First-principles data

formula & symmetry & system & theory & remark & result & measured \\
\hline
CHfNNb & P3m1 & at the lattice parameters of TaNbCN & GGA-PBE & - & density of states within about 0.2 eV of the Fermi level 0.679 states/eV per atom; mean Fermi velocity 3.672 10⁵ m/s & - \\
IrPtSi4Ti2 & Pm & uniaxially strained by +1% along [010], zero transverse strain & GGA-PBE & - & density of states within about 0.2 eV of the Fermi level 0.470 states/eV per atom; energy relative to the unstrained cell 0.869 meV/atom; uniaxial stress, positive in tension 1.951 GPa & - \\
C2NbTa & P4/mmm & at the lattice parameters of VTaC2 & GGA-PBE & - & density of states within about 0.2 eV of the Fermi level 0.305 states/eV per atom; mean Fermi velocity 9.122 10⁵ m/s & - \\
3R-niobium disulfide & R3m & - & GFN1-xTB (tight binding) & doubtful: it relaxed to a cell whose proportions differ from the given one's by over 8% & density of states within about 0.2 eV of the Fermi level 1.406 states/eV per atom; mean Fermi velocity 1.155 10⁵ m/s; elastic constant C11 105.7 GPa; elastic constant C12 40.15 GPa; elastic constant C13 22.86 GPa; elastic constant C33 159.0 GPa & - \\
Mn3Co3GaGe & P4mm & -2% uniaxial strain along [001] & GGA-PBEsol & - & density of states within about 0.2 eV of the Fermi level 0.869 states/eV per atom; spin polarisation near the Fermi level 6.59 %; largest spin moment on one atom 2.238 μB; energy relative to the unstrained cell 0.504 meV/atom; uniaxial stress, positive in tension -0.603 GPa & - \\
Ni3PbS2Sn & R-3m & (0001) biaxial strain, ε = +3% & DFT-LDA & - & density of states within about 0.2 eV of the Fermi level 0.499 states/eV per atom & - \\
MoO6W & P4/mmm & at 10 GPa & GGA-PBE & doubtful & density of states within about 0.2 eV of the Fermi level 0.071 states/eV per atom & - \\
TaN & P63/mmc & -0.5% biaxial strain in the (11-20) plane & RPBE & - & density of states within about 0.2 eV of the Fermi level 0.165 states/eV per atom; mean Fermi velocity 4.092 10⁵ m/s & - \\
CMoNbSi & R3m & - & DFT-LDA & - & density of states within about 0.2 eV of the Fermi level 0.868 states/eV per atom; mean Fermi velocity 3.453 10⁵ m/s & - \\
B2 ruthenium aluminide & - & - & AM05 & - & density of states within about 0.2 eV of the Fermi level 0.787 states/eV per atom; mean Fermi velocity 5.628 10⁵ m/s & - \\
lanthanum ferrite & Pm-3m & - & r²SCAN & - & density of states within about 0.2 eV of the Fermi level 0.307 states/eV per atom; spin polarisation near the Fermi level -38.02 %; largest spin moment on one atom 3.601 μB & LaFeO3 (orthorhombic perovskite, Pnma): ordered moment 4.4 μB (for Fe, neutron diffraction) \\
osmium trioxide & Pm-3m & - & r²SCAN & - & density of states within about 0.2 eV of the Fermi level 0.382 states/eV per atom; mean Fermi velocity 7.043 10⁵ m/s; shear modulus (Hill average) 124.1 GPa; Young's modulus (Hill average) 319.2 GPa; elastic constant C11 605.6 GPa; elastic constant C12 69.98 GPa & - \\
manganese bismuth & P63/mmc & - & GGA-PBE & - & density of states within about 0.2 eV of the Fermi level 0.489 states/eV per atom; spin polarisation near the Fermi level 4.15 %; largest spin moment on one atom 3.463 μB & ordered moment 3.5 μB (single crystal, for Mn, 300 K, single-crystal neutron diffraction) \\
BaNbO6SrTi & P4mm & - & GGA-PBEsol & - & density of states within about 0.2 eV of the Fermi level 0.196 states/eV per atom & - \\
Ni2In3 & P-3m1 & -1% biaxial strain in the (0001) plane & GGA-PBE & - & density of states within about 0.2 eV of the Fermi level 0.344 states/eV per atom; mean in-plane stress, positive in tension -1.966 GPa & - \\
Co7Mn & P4/mmm & - & r²SCAN+rVV10 & - & density of states within about 0.2 eV of the Fermi level 0.863 states/eV per atom; spin polarisation near the Fermi level -67.44 %; largest spin moment on one atom 3.208 μB & - \\